Compound & Space group & Case & Theory & Remark & Result & lab value \\
\hline
HgCdMg2Te4 & I-4, no. 82 & under biaxial strain of -1.5% in the (001) plane & HSE06 & - & strain perpendicular to the (001) plane 1.921 % & - \\
RhV7 & I4/mmm, no. 139 & - & LAK & - & N(E) within ~0.2 eV of EF 0.873 states/eV per atom & - \\
BiSbSTe2 & Cm, no. 8 & - & GGA-PBEsol & - & calculated bandgap energy 0.00 eV & - \\
YZnPSe & R-3m & - & r²SCAN+D3(BJ) & - & hole effective mass (harmonic mean over directions) 0.692 m0 & - \\
InS & Pnnm & +4.5% shear strain between [010] and [001] & r²SCAN & - & avg. NN distance rNN 2.526 Å; minimum distance from In to its nearest neighbors 2.526 Å; distance from indium to the furthest atom in its first coordination sphere 2.803 Å & - \\
KGdSe2 & R-3m, no. 166 & - & MACE-MPA-0 (machine-learned potential) & - & ΔHf -1.79 eV atom⁻¹ & - \\
chalcopyrite-type CuPN2 & - & under biaxial strain of +2.4% in the (001) plane & LDA & - & optical transition energy (median) 7.482 eV; energy difference ΔE with respect to the unstrained lattice 9.565 meV per atom; mean in-plane stress σ∥ (positive = tensile) 6.871 GPa & - \\
SnMg3Se2Te2 & R3m, no. 160 & under biaxial strain of +2.4% in the (11-20) plane & r²SCAN & - & c-axis lattice parameter 41.81 Å; mass density 4.869 g cm⁻³; avg. NN distance rNN 2.868 Å; minimum distance from Te to its nearest neighbors 2.912 Å; distance from tellurium to the furthest atom in its first coordination sphere 3.135 Å; strain perpendicular to the (11-20) plane -1.775 % & - \\
PbMnZnF6 & P312 & - & GGA-PBEsol & - & volume 14.9 Å³/atom & - \\
WVAs2 & Pmc21, no. 26 & - & r²SCAN & - & θD^el 396.7 K & - \\
Sr2CaO2I2 & C2/m & - & r²SCAN & - & polycrystalline shear modulus in the Voigt-Reuss-Hill approximation 14.61 GPa; aggregate Young's modulus Y (VRH) 37.93 GPa; Poisson's ratio (Voigt–Reuss–Hill average) 0.298; polycrystalline longitudinal sound velocity 3.401 km/s; aggregate shear-wave velocity VS 1.825 km/s & - \\
RhRb3ClF5 & Cm, no. 8 & - & r²SCAN & doubtful & electron effective mass m* 4.92 m0 & - \\
Al2Ga3P3As2 & R3m, no. 160 & - & r²SCAN & - & volume 21.3 Å³/atom & - \\
In2BiS4 & Imma & +1.5% uniaxial strain along [010] & PET-MAD-S 1.6 (machine-learned potential) & doubtful: it relaxed to a cell whose proportions differ from the given one's by over 8% & energy difference ΔE with respect to the unstrained lattice 0.524 meV per atom; uniaxial stress (tension positive) 0.423 GPa & - \\
Li4CdN2 & C2/m & - & LDA & - & frequency of the lowest Γ-point optical mode (negative values denote imaginary frequencies) 158.5 1/cm & - \\
NbGa4Se8 & C2/m, no. 12 & - & SevenNet-0 (machine-learned potential) & - & ΔHf -0.52 eV atom⁻¹ & - \\
Al2Ru & Fddd, no. 70 & under uniaxial strain of +2.4% in the [010] direction & HSE06 & - & a 4.675 Å; lattice constant b 8.157 Å; c-axis lattice parameter 8.712 Å; mass density 6.199 g cm⁻³; avg. NN distance rNN 2.554 Å; minimum distance from Ru to its nearest neighbors 2.554 Å & Al2Ru (Fddd): a = 4.715 Å (on the paper's own axes); unstrained Al2Ru (Fddd): density 6.206 g/cm³ (X-ray) \\
ordered Zr0.75Ti0.25O2 & I-42m, no. 121 & under biaxial strain of -0.8% in the (001) plane & PBEsol+DMFT & - & max. long-lived d moment (PM state) 0.000 μ_B; largest unscreened (instantaneous) d-shell local moment 1.187 μ_B & - \\
K4Au2PBi & Amm2, no. 38 & under uniaxial strain of -1% in the [100] direction & HSE06 & - & electron effective mass m* 0.36 m0 & - \\
ordered PbGe0.8Sn0.2 & Imm2, no. 44 & - & r²SCAN & - & calculated bandgap energy 0.00 eV & - \\
CoIrHfSc & F-43m, no. 216 & +2% equibiaxial strain in (110), other strain components zero & r²SCAN & - & magnetic moment per atom 0.26 Bohr magnetons per atom & - \\
AlNi2Hf2As & I-42d, no. 122 & under uniaxial strain of +1% in the [001] direction & GGA-PBEsol & - & hole effective mass (harmonic mean over directions) 0.528 m0; energy difference ΔE with respect to the unstrained lattice 1.019 meV per atom; uniaxial stress (tension positive) 1.973 GPa & - \\
MgGeO3 & Pbca & -2.25% biaxial strain in the (001) plane & r²SCAN & - & volume 11.0 Å³/atom & unstrained MgGeO3 (C2/c): volume 10.88 Å³/atom (293 K, diffraction) \\
NiY5Se4 & I4/m, no. 87 & under biaxial strain of +1.6% in the (001) plane & r²SCAN & - & N(E) within ~0.2 eV of EF 0.710 states/eV per atom; energy difference ΔE with respect to the unstrained lattice 6.051 meV per atom; mean in-plane stress σ∥ (positive = tensile) 2.354 GPa & - \\
N-niobia & C2/m, no. 12 & - & HSE06 & - & calculated bandgap energy 3.20 eV & Nb2O5 (phase not stated): band gap 3.4 eV (n-type) \\
AlGaBP3 & Cm, no. 8 & - & GGA-PBEsol & - & hole effective mass (harmonic mean over directions) 0.283 m0; polycrystalline shear modulus in the Voigt-Reuss-Hill approximation 66.02 GPa; aggregate Young's modulus Y (VRH) 163.5 GPa; Poisson's ratio (Voigt–Reuss–Hill average) 0.238; HV (empirical estimate) 9.969 GPa & - \\
Ge8H19AlCl2N2 & P21, no. 4 & - & vdW-DF3-opt2 & - & electron effective mass m* 1.44 m0 & - \\
Ir2Cr & Cm, no. 8 & - & MACE-MPA-0 (machine-learned potential) & - & volume 13.6 Å³/atom & - \\
Pb2CaNBi & P4/mmm, no. 123 & - & GGA-PBEsol & - & volume 24.4 Å³/atom & - \\
Ru3Rh4Co & Amm2 & - & GGA-PBEsol & - & calculated bandgap energy 0.00 eV & - \\
Pb2CaTe3 & Immm, no. 71 & under uniaxial strain of +1% in the [010] direction & BLYP & - & electron effective mass m* 0.17 m0 & - \\
Pt2Al & Pmma & -1% biaxial strain in the (100) plane & GGA-PBEsol & - & N(E) within ~0.4 eV of EF 0.240 states/eV per atom; energy difference ΔE with respect to the unstrained lattice 3.688 meV per atom; mean in-plane stress σ∥ (positive = tensile) -4.108 GPa & - \\